Calculated properties

Calculations on Si substituting for Cd in Cd2SnO4 (space group Pbam) (1 in 8) with DFT-r2SCAN yield a unit-cell parameter a of 5.739 Å, a unit-cell parameter b of 9.829 Å, a cell length c of 3.220 Å, an average distance from the dopant site to its 6 nearest neighbors of 2.329 Å and a change in average atomic volume of 2.180 %.
Calculations on the Pt-Pd compound Pt<sub>2</sub>Pd<sub>7</sub> (space group P-31m, no. 162) with DFT-r2SCAN yield a unit-cell parameter a of 4.788 Å and a cell length c of 6.788 Å.
Calculations on In<sub>3</sub>Al<sub>2</sub>PSb<sub>4</sub> (space group R3m, no. 160) with DFT-r2SCAN yield a unit-cell parameter a of 4.438 Å, a cell length c of 54.26 Å, a density ρ of 4.932 g cm⁻³, a mean nearest-neighbour distance of 2.645 Å and a shortest interatomic contact of 2.366 Å.
With DFT-HSE06, we obtain for the point defect S<sub>Sb</sub> (8-fold site) in RbSb (rubidium antimonide) (space group P2<sub>1</sub>/c, no. 14) (on 1 of 16 sublattice sites) a unit-cell parameter a of 7.429 Å, a unit-cell parameter b of 7.307 Å, a cell length c of 13.91 Å and a change in average atomic volume of 0.009 %.
With DFT-r2SCAN, we obtain for the point defect Pd<sub>Pt</sub> (9-fold site) in HfPt<sub>2</sub>NiSi<sub>4</sub> (hafnium platinum nickel silicide) (space group Pm, no. 6) (on 1 of 8 sublattice sites) a unit-cell parameter a of 5.434 Å, a unit-cell parameter b of 3.711 Å, a cell length c of 5.912 Å, an average distance from the dopant site to its 9 nearest neighbors of 2.650 Å and a change in average atomic volume of -0.144 %.
With DFT-r2SCAN, we obtain for the point defect Lu<sub>Ba</sub> (site 2 of 2) in 6H-barium ruthenate (space group P6<sub>3</sub>/mmc, no. 194) (on 1 of 6 sublattice sites) a unit-cell parameter a of 5.699 Å, a cell length c of 13.95 Å and a change in average atomic volume of -0.999 %.
Calculations on V<sub>2</sub>OF<sub>4</sub> (space group C2/c, no. 15) with DFT-r2SCAN yield a unit-cell parameter a of 12.61 Å, a unit-cell parameter b of 4.823 Å, a cell length c of 5.526 Å, a density ρ of 3.953 g cm⁻³, a mean nearest-neighbour distance of 1.892 Å and a conventional-cell β of 104.3 °.
Calculations on orthorhombic ZnGeN2 (space group Pna21) with DFT-HSE06 yield a unit-cell parameter a of 5.452 Å, a unit-cell parameter b of 6.436 Å and a cell length c of 5.184 Å. When ZnGeN2 (Pna21) is measured, a = 5.467, b = 6.446, c = 5.191 Å (powder XRD, on the paper's own axes).
Calculations on Ga substituting for B in Sr3B2O6 (space group R-3c) (1 in 8) with DFT-HSE06 yield a unit-cell parameter a of 9.133 Å, a cell length c of 12.67 Å, an average distance from the dopant site to its 3 nearest neighbors of 1.759 Å and a change in average atomic volume of 1.843 %.
With DFT-r2SCAN, we obtain for the Rh-Pd compound RhPd<sub>8</sub> (space group I4/mmm, no. 139) a unit-cell parameter a of 8.278 Å, a cell length c of 3.898 Å, a density ρ of 11.86 g cm⁻³, a mean nearest-neighbour distance of 2.743 Å and an average distance from Pd to its 12 nearest neighbors of 2.760 Å.
Calculations on the point defect As<sub>Si</sub> in Ge<sub>8</sub>SiC (space group Imm2, no. 44) (on 1 of 5 sublattice sites) with DFT-r2SCAN yield a unit-cell parameter a of 3.853 Å, a unit-cell parameter b of 3.852 Å, a cell length c of 27.32 Å, an average distance from the dopant site to its 4 nearest neighbors of 2.468 Å and a change in average atomic volume of 0.709 %.
Calculations on the point defect Y<sub>Ti</sub> in B2 TiRu (on 1 of 16 sublattice sites) with DFT-r2SCAN yield a unit-cell parameter a of 3.088 Å, an average distance from the dopant site to its 8 nearest neighbors of 2.763 Å and a change in average atomic volume of 2.089 %.
Calculations on the Rh-Pt compound RhPt<sub>4</sub> (space group I4/m, no. 87) with DFT-r2SCAN yield a unit-cell parameter a of 6.195 Å, a cell length c of 3.914 Å, a density ρ of 19.53 g cm⁻³, a mean nearest-neighbour distance of 2.759 Å and a shortest interatomic contact of 2.758 Å.
Calculations on the Cr-Ni compound Cr<sub>3</sub>Ni (space group Pm-3n, no. 223) with DFT-r2SCAN yield a unit-cell parameter a of 4.459 Å.
Calculations on the Ca-Rh-Pd compound Ca<sub>2</sub>RhPd (space group Fm-3m, no. 225) with DFT-r2SCAN yield a unit-cell parameter a of 6.895 Å.
Calculations on Li<sub>4</sub>NbFe<sub>3</sub>O<sub>12</sub> (lithium niobium iron oxide) (space group P2, no. 3) with DFT-r2SCAN (remark: not the ground state) yield a unit-cell parameter a of 4.817 Å, a unit-cell parameter b of 8.114 Å and a cell length c of 4.861 Å.
With DFT-r2SCAN, we obtain for the Ba-Cu-Sn compound BaCuSn (space group P6<sub>3</sub>/mmc, no. 194) a unit-cell parameter a of 4.514 Å and a cell length c of 10.26 Å.
With DFT-r2SCAN, we obtain for the point defect Bi<sub>Se</sub> in CsPSSe<sub>2</sub> (space group Immm, no. 71) (on 1 of 16 sublattice sites) a unit-cell parameter a of 7.425 Å, a unit-cell parameter b of 9.477 Å, a cell length c of 9.794 Å, a mean nearest-neighbor distance d<sub>NN</sub> of the dopant site of 2.552 Å and a change in average atomic volume of 1.090 %.
With DFT-r2SCAN, we obtain for the point defect As<sub>Si</sub> (next to 4 Mo, 1 Si and 4 Ti) in Ti<sub>2</sub>Mo<sub>3</sub>Si<sub>4</sub> (titanium molybdenum silicide) (space group P2<sub>1</sub>/c, no. 14) (on 1 of 16 sublattice sites) a unit-cell parameter a of 6.578 Å, a unit-cell parameter b of 6.642 Å, a cell length c of 6.433 Å, an average distance from the dopant site to its 9 nearest neighbors of 2.659 Å and a change in average atomic volume of 0.507 %.
With DFT-PBEsol, we obtain for the Ba-Zn-Ga compound BaZn<sub>2</sub>Ga<sub>6</sub> (space group P4/mmm, no. 123) a unit-cell parameter a of 4.758 Å and a cell length c of 7.808 Å.
Calculations on YSc2In3N6 (space group P4/mmm) with DFT-r2SCAN yield a unit-cell parameter a of 3.303 Å and a cell length c of 13.86 Å.
Calculations on Mg7In (space group C2/m) with DFT-r2SCAN yield a unit-cell parameter a of 6.323 Å, a unit-cell parameter b of 6.323 Å and a cell length c of 9.529 Å.
With DFT-r2SCAN, we obtain for the point defect Sr<sub>Bi</sub> (site 2 of 2) in rhombohedral barium bismuthate (on 1 of 8 sublattice sites) a unit-cell parameter a of 6.185 Å, a cell length c of 14.98 Å, an average distance from the dopant site to its 6 nearest neighbors of 2.390 Å and a change in average atomic volume of -0.246 %.
Calculations on the point defect Cl<sub>Se</sub> (site 3 of 3) in Pb<sub>4</sub>SnS<sub>2</sub>Se<sub>3</sub> (space group R3m, no. 160) (on 1 of 12 sublattice sites) with DFT-r2SCAN yield a unit-cell parameter a of 4.301 Å, a cell length c of 52.77 Å, an average distance from the dopant site to its 6 nearest neighbors of 3.152 Å and a change in average atomic volume of 1.058 %.
Calculations on the point defect Ag<sub>Au</sub> (site 1 of 2) in Au-In compound AuIn<sub>2</sub> (space group P31m, no. 157) (on 1 of 9 sublattice sites) with DFT-PBEsol yield a unit-cell parameter a of 7.627 Å, a cell length c of 3.918 Å, an average distance from the dopant site to its 9 nearest neighbors of 2.905 Å and a change in average atomic volume of 0.064 %.
With DFT-r2SCAN, we obtain for the point defect Hf<sub>Ti</sub> (site 5 of 5) in Ti<sub>7</sub>VSi<sub>8</sub> (titanium vanadium silicide) (space group Pmmm, no. 47) (14.3% Hf doping) a unit-cell parameter a of 4.184 Å, a unit-cell parameter b of 7.284 Å, a cell length c of 7.627 Å, an average distance from the dopant site to its 12 nearest neighbors of 2.793 Å and a change in average atomic volume of 2.596 %.
With DFT-r2SCAN, we obtain for Nb substituting for Ti in rock-salt TiC (space group Fm-3m) (1 in 27) a unit-cell parameter a of 4.334 Å, an average distance from the dopant site to its 6 nearest neighbors of 2.187 Å and a change in average atomic volume of 0.454 %.
With DFT-r2SCAN, we obtain for TiIrGe (titanium iridium germanide) (space group Pnma, no. 62) a unit-cell parameter a of 6.294 Å, a unit-cell parameter b of 3.943 Å, a cell length c of 7.363 Å, a density ρ of 11.37 g cm⁻³, a mean nearest-neighbour distance of 2.525 Å and a shortest interatomic contact of 2.435 Å. Experimentally, it has a = 6.267, b = 3.944, c = 7.362 Å (polycrystal, 295 K, powder XRD, on the paper's own axes).
With DFT-r2SCAN, we obtain for the point defect Sn<sub>Al</sub> in MoSi2-type Au<sub>2</sub>Al (space group I4/mmm, no. 139) (on 1 of 16 sublattice sites) a unit-cell parameter a of 3.371 Å, a cell length c of 8.762 Å, an average distance from the dopant site to its 14 nearest neighbors of 3.035 Å and a change in average atomic volume of 1.318 %.
Calculations on Sb substituting for Se in Ba3SeF3 (space group R-3) (1 in 4) with DFT-r2SCAN yield a unit-cell parameter a of 7.787 Å, a cell length c of 22.82 Å, an average distance from the dopant site to its 6 nearest neighbors of 3.344 Å and a change in average atomic volume of 2.349 %.
Calculations on Hf2RuZn (space group P4/mmm) with DFT-r2SCAN yield a unit-cell parameter a of 3.230 Å, a cell length c of 6.638 Å, a density ρ of 12.55 g cm⁻³, a mean nearest-neighbour distance of 2.811 Å and a shortest interatomic contact of 2.799 Å.
Calculations on CrRh2Sn (space group P4/mmm) with DFT-r2SCAN yield a unit-cell parameter a of 4.162 Å and a cell length c of 3.540 Å.